According to PBEsol, KFeCl3 (Pnma) (+0.75% biaxial strain in the (010) plane) has a volume of 22.5 Å³ per atom. As measured, unstrained KFeCl3 (Pnma) has a volume of 23.70 Å³/atom (diffraction). According to PBE, W2GeSi3 (Amm2) (-1.5% isotropic strain within the (001) plane) has a computed band gap of 0.00 eV. According to PBEsol, LaFeO3 (lanthanum ferrite) (R-3c) has a volume of 11.2 Å³ per atom. When LaFeO3 (Pnma) is measured, the volume is 12.10 Å³/atom (50 K, diffraction). According to PBE, WVS4 (P-6m2) (-1% isotropic strain within the (0001) plane) has a density of states within about 0.2 eV of the Fermi level of 0.289 states/eV per atom, a spin polarisation near the Fermi level of -33.20 % and a largest spin moment on one atom of 0.861 μB. At the PBEsol level, cubic potassium bismuthide (Fm-3m) shows a shear modulus (Hill average) of 6.81 GPa, a Young's modulus (Hill average) of 17.39 GPa, an elastic constant C11 of 15.92 GPa, an elastic constant C12 of 11.52 GPa and an elastic constant C44 of 13.83 GPa. At the optB88-vdW level, CoMn3Te4 (C2/m) shows a net moment of 0.33 μB per atom. At the PET-OMAD-S (machine-learned potential) level, SiO2 (silica) (Ima2) (under 16 GPa pressure) shows a volume of 10.8 Å³ per atom. When SiO2 (P3121) at ambient pressure is measured, the volume is 12.58 Å³/atom (diffraction). At the PBE level, Sr3BAsO3 (P6_3/mmc) (fixed Ba3BAsO3 cell) shows a computed band gap of 1.34 eV. According to PBE, HfZr2NbS8 (Pmm2) has an energy of formation of -1.18 eV per atom. According to PBEsol, ReO3 (rhenium trioxide) (P6_322) (biaxially strained by +3% in the (0001) plane, cell otherwise fixed) has a lowest optical phonon at the zone centre (negative if imaginary) of 204.3 cm⁻¹. At the PBE level, a 2D form of WSeS (tungsten sulfoselenide) shows an energy of formation of -0.69 eV per atom. According to PBE+D3, a sheet of GeC has an electron affinity of 2.43 eV. At the HSE03 level, Pb6SnTe7 (R-3) shows a computed band gap of 0.75 eV. According to PBEsol, SrTiO3 (strontium titanate) (Pm-3m) (fixed SrZrO3 cell) has a mean electron mass of 0.64 electron masses. Experiment gives SrTiO3 (phase not stated) an electron mass of 4.9 m_e (5.3e+20 carriers per cm³, 4.2 K, density-of-states, all ellipsoids, n-type hydrogen-reduced, magnetic susceptibility). According to PET-OMat-S (machine-learned potential), Zn6Se5Te (P3m1) has an elastic constant C44 of 21.12 GPa, a Poisson's ratio (Hill average) of 0.295, a longitudinal speed of sound in a polycrystal of 4.083 km/s, a transverse speed of sound in a polycrystal of 2.201 km/s and an elastic Debye temperature of 251.5 K. At the PBE+U level, Eu2Fe12As4P3 (P-6) shows an energy of formation of -0.37 eV per atom. At the PBE level, Ge7C (P3m1) shows an energy of formation of 0.37 eV per atom. According to SevenNet-l3i5 (machine-learned potential), LaCrO3 (Pnma) (on the lattice of YCrO3) (remark: without LO-TO splitting) has a top optical phonon of 775 cm⁻¹. At the PBE level, SnGeSi2O8 (Cmm2) (-3% isotropic strain within the (001) plane) shows a hole mass (harmonic mean over directions) of 1.417 m_e, an energy relative to the unstrained cell of 20.71 meV/atom and a mean in-plane stress, positive in tension of -12.30 GPa. According to PBEsol, Mg3Y2Bi4 (P-43m) has a computed band gap of 0.87 eV. According to PBE+D3(BJ), In6GaAlP8 (Pm) has a mean electron mass of 0.12 electron masses. According to PBEsol, bcc Fe (Im-3m) has an elastic constant C12 of 176.0 GPa, an elastic constant C44 of 128.3 GPa, a largest spin moment on one atom of 2.157 μB, a Poisson's ratio (Hill average) of 0.303, a longitudinal speed of sound in a polycrystal of 6.537 km/s and a transverse speed of sound in a polycrystal of 3.478 km/s. When it is measured, the C12 is 135 GPa (α, single crystal, 298 K), the C44 is 112 GPa (bcc, single crystal, 298 K), the ordered moment is 2.2 μB (for Fe, polarized neutron diffraction), the Poisson's ratio is 0.288 (300 K), the longitudinal speed of sound is 5950 m/s, or 5.95 km/s (polycrystal, electrolytic) and the transverse speed of sound is 3.25 km/s (bcc, 298 K). According to r2SCAN+rVV10, AlB2N3 (P6_3/mmc) has a density of states within about 0.4 eV of the Fermi level of 0.368 states/eV per atom. At the PBE level, SnGeSiS6 (Cc) shows a volume of 25.7 Å³ per atom. According to PBEsol, Sc3Ga2N5 (C2/m) has an energy of formation of -1.28 eV per atom. According to optB88-vdW, rock-salt gallium phosphide has a density of states within about 0.2 eV of the Fermi level of 0.577 states/eV per atom and a mean Fermi velocity of 7.975 10⁵ m/s. At the PBEsol level, GaAlN2 (Pm) shows a shortest distance from Ga to another atom of 2.077 Å. At the LDA level, SiC3 (P-4m2) (+4.5% isotropic strain within the (001) plane) (remark: without LO-TO splitting) shows a top optical phonon of 1008 cm⁻¹. At the PET-OMat-S (machine-learned potential) level, MnFeNi2 (Cmmm) shows an energy of formation of -0.02 eV per atom. At the r2SCAN+rVV10 level, WMoTeSe3 (P1) shows an energy of formation of -0.55 eV per atom. At the SCC-DFTB (tight binding) level, silicon-III (biaxially strained by +3% in the (001) plane, cell otherwise fixed) (remark: without LO-TO splitting) shows a top optical phonon of 443 cm⁻¹. In the lab, unstrained Si (diamond, Fd-3m) shows a highest zone-centre phonon of 519.5 cm⁻¹ (Raman). At the r2SCAN level, cubic trivanadium silicide shows a volume of 12.8 Å³ per atom. In the lab, it shows a volume of 13.30 Å³/atom (diffraction).